filled skutterudite CeFe4P12 [Im-3] by B3LYP -> net spin moment 0.0 μ_B/atom
cubic perovskite caesium tin chloride by rev-vdW-DF2 -> lattice parameter along the a axis 5.553 Å; vs experimental value: a = 5.589 Å (powder XRD)
chalcostibite CuSbS2 [Pnma] by r²SCAN -> formation energy per atom -0.3 eV per atom; vs experimental value: formation enthalpy = -127 kJ/mol (at 298 K, by electromotive force measurements)
siderite (FeCO3) [R-3c] by r2SCANh -> lattice parameter along the a axis 4.675 Å, lattice constant c 15.280 Å; vs experimental value: a = 4.72, c = 15.46 Å (siderite)
orthorhombic Ca2Ge (dicalcium germanide) [Pnma, orthorhombic], using the r²SCAN-relaxed structure by HSE -> theoretical Eg (direct) 0.74 eV
orthorhombic Rb2CuVS4 [Fddd, orthorhombic] by optB86b-vdW -> volume per atom 26 Å³/atom; vs experimental value: volume = 26.55 Å³/atom (293 K, diffraction)
hexagonal YNiAl [P-62m, hexagonal] by vdW-DF-cx -> formation energy per atom -0.6 eV per atom
orthorhombic SrPbO3 [Pnma] by PBE0 -> formation energy per atom -1.7 eV per atom; vs experimental value: formation enthalpy = -949.4 kJ/mol (powder, 298.15 K, isoperibol solution calorimetry in 6M HCl)
cubic Cd4As2Br3 [Pa-3, cubic] by GGA-PBE -> volume per atom 30 Å³/atom; vs experimental value: volume = 27.95 Å³/atom (150 K, diffraction)
tetragonal LuAg2 [I4/mmm, tetragonal] by r2SCAN0 -> volume per atom 20 Å³/atom
KPb2Cl5 [P21/c] by r2SCAN0 (remark: it relaxed far from the starting structure) -> elastic tensor component C33 40.7 GPa, elastic tensor component C44 12.7 GPa, elastic tensor component C66 15.1 GPa
SmAlO3 [Pnma] by vdW-DF2 -> volume per atom 11 Å³/atom; vs experimental value: volume = 10.46 Å³/atom (diffraction)
monoclinic BiVO2(SeO3)2 [P21/c, monoclinic] by r²SCAN -> cohesive energy per atom 4.30 eV per atom
monoclinic copper difluoride by SCAN -> volume per atom 11 Å³/atom; vs experimental value: volume = 11.45 Å³/atom (diffraction)
monoclinic MnB4 (manganese tetraboride) [P21/c, monoclinic] by RPBE -> net spin moment 0.0 μ_B/atom
orthorhombic Mn2SiO4 (dimanganese silicate) [Pnma, orthorhombic] by BEEF-vdW -> elastic tensor component C33 218 GPa, elastic tensor component C44 40.4 GPa, elastic tensor component C66 29.1 GPa
Ba3V4O13 [C2/c] by RPBE (remark: it relaxed far from the starting structure) -> formation energy per atom -2.7 eV per atom
cubic EuB6 (europium hexaboride) [Pm-3m, cubic] by r²SCAN -> net spin moment 1.0 μ_B/atom; vs experimental value: net moment = 1 μB/atom
rock-salt lithium bromide by optB88-vdW (remark: without LO-TO splitting) -> ω_max(Γ) 163 cm⁻¹; vs experimental value: LiBr (Fm-3m): highest zone-centre phonon = 171 cm⁻¹ (film, 295 K, far-infrared transmission minimum)
scheelite-type barium tungsten oxide by BLYP, under hydrostatic pressure -> bulk modulus B 52 GPa; vs experimental value: bulk modulus = 57 GPa (scheelite, powder x-ray diffraction under pressure)
α-NiS [P63/mmc] by PBE0 -> elastic tensor component C33 186 GPa, elastic tensor component C44 46.3 GPa, elastic tensor component C66 56.0 GPa
orthorhombic germanium disulphide [Fdd2, orthorhombic] by HSE06+D3 -> formation energy per atom -0.4 eV per atom; vs experimental value: GeS2 (phase not stated): formation enthalpy = -125.4 kJ/mol (298 K)
cubic CeS (cerium monosulfide) [Fm-3m, cubic] by AM05 -> bulk modulus B 97 GPa; vs experimental value: bulk modulus = 82 GPa (static compression)
AsI3 [R-3], on the r2SCAN+rVV10 structure by LC-ωPBE -> theoretical bandgap 7.1 eV; vs experimental value: band gap = 2.54 eV (single crystal, linear extrapolation to 0 K)